First-principles data

At the PET-OMat-S (machine-learned potential) level, a neutral Sc monovacancy in rhombohedral ScBiAl2O6 (R3) (40-atom cell, from the pure elements) shows a formation energy E_f of 10.53 eV. At the LAK level, a N substitutional on C in alpha-Ti3C2Si (25% N) shows a mean density of states in a window of roughly ±0.4 eV centred on E_F of 0.330 states/eV per atom. According to HSE06@PBE, a (11-20)-oriented surface of rhombohedral InGaS3 (R3c) (12.7 Å film) (remark: doubtful: the cells may differ in a second way, such as a distortion that only some of them made, so their differences needn't come from the stated change) has a computed min. direct gap of 2.411 eV. Experimentally, bulk InGaS3 (P61) has a band gap of 2.73 eV (imaging spectroscopic ellipsometry). According to PBE, the (010) surface of Ca2PbO4 (Pbam) (14.6 Å film) has a CBM depth below vacuum of 3.10 eV.